First-principles data

| Formula | Symmetry | System | experiment | Theory | Remark | ω_max(Γ) [1/cm] |
|---|---|---|---|---|---|---|
| Sr5MgO6 | C2/m | - | - | DFT-PBEsol | without LO-TO splitting | 452 |
| Sc4P3Se | Pm-3m | - | - | DFT-PBEsol | without LO-TO splitting | 322 |
| TaAgGa | P4/nmm | - | - | PET-MAD-S 1.6 (machine-learned potential) | without LO-TO splitting | 180 |
| Pd2ZnAl | P4/mmm | - | - | PET-OMat-S (machine-learned potential) | without LO-TO splitting | 281 |
| HfZr2Ru3 | P4/mmm | -3% [001] uniaxial strain | - | DFT-HSE06 | without LO-TO splitting | 297 |
| Ti2VSi2 | P4/mbm | +1% uniaxial strain along [110], other dimensions held | - | DFT-r2SCAN | without LO-TO splitting | 487 |
| Sc6ZnGeN8 | P-42m | - | - | DFT-r2SCAN | without LO-TO splitting | 702 |
| MgLaAg2Al | I-4m2 | on the lattice of MgLaCu2Al | - | DFT-PBEsol | without LO-TO splitting | 333 |
| TaWPt6 | P-6m2 | - | - | PET-OMat-S (machine-learned potential) | without LO-TO splitting | 183 |
| Cd3Zn5O8 | P3m1 | - | - | DFT-PBEsol | without LO-TO splitting | 559 |
| MgNiO2 | I41/amd | - | - | rigid-ion Morse (force field) | not the ground state; without LO-TO splitting | 663 |
| Rb3AuI2 | I4/mmm | - | - | rev-vdW-DF2 | without LO-TO splitting | 89 |
| antifluorite magnesium silicide | - | - | highest zone-centre phonon = 266.9 cm⁻¹ (300 K, infrared-active TO mode) | DFT-PBEsol | without LO-TO splitting | 282 |
| Cu5Ag | P-6m2 | - | - | DFT-PBEsol | without LO-TO splitting | 254 |
| BaSb2B2O7 | R32 | - | - | DFT-r2SCAN | without LO-TO splitting | 1010 |
| Mn2AlGe | I4mm | +2% [110] uniaxial strain | - | DFT (LDA) | without LO-TO splitting | 441 |